First-principles data

When CsO3Cl in P2_1/m is calculated with vdW-DF-C09 (remark: doubtful: it relaxed to a cell whose proportions differ from the given one's by over 8%), the calculated band gap is 4.96 eV.
We ran LAK on Ga2S2Te in I4_1md and found that its calculated band gap is 2.67 eV.
When Tl2SeI4 in I4/mmm is calculated with hybrid DFT (HSE06), the calculated band gap is 1.91 eV.
We ran DFT (PBEsol) on Ir3Si in P4/mmm and found that its calculated band gap is 0.00 eV.
We ran DFT (PBEsol) on CrRh2 in P6_3/mmc and found that its calculated band gap is 0.00 eV.
We ran hybrid DFT (HSE06) on CdTa2O6 in C2/m and found that its calculated band gap is 5.45 eV.
We ran hybrid DFT (HSE06) on BaYAgS3 in Cmcm and found that its calculated band gap is 2.56 eV.
When N in C2/c is calculated with revPBE0, the calculated band gap is 10.41 eV. Measurements on N2 (Pa-3) find an optical gap of 8.5 eV (film, 6 K, VUV absorption).
We ran DFT (r2SCAN) on K2LiScI2Br4 in I4/m and found that its calculated band gap is 3.22 eV.
We ran evGW0@r2SCAN on Sn3GeO8 in P-4m2 (+2% biaxial strain in the (110) plane) and found that its calculated band gap is 2.99 eV.
When NaY2AgSe4 in P2/m (at 3 GPa) is calculated with DFT-LDA, the calculated band gap is 1.34 eV.
We ran HSE12s on Sc4As3Se in Pm-3m and found that its calculated band gap is 0.00 eV.
When MgCd3 in I4/mmm is calculated with hybrid DFT (HSE06), the calculated band gap is 0.00 eV. When MgCd3 (DO_19, P63/mmc) is measured, the band gap is 0 eV (a metal, no gap).
When BaNi3Li2 in P6/mmm (on the lattice of BaNi3Zn2) is calculated with rev-vdW-DF2, the calculated band gap is 0.00 eV.
We ran rSCAN on MgMoRu2 in P4/mmm and found that its calculated band gap is 0.00 eV.
We ran DFT (PBEsol) on MnCoB in Ima2 and found that its calculated band gap is 0.00 eV.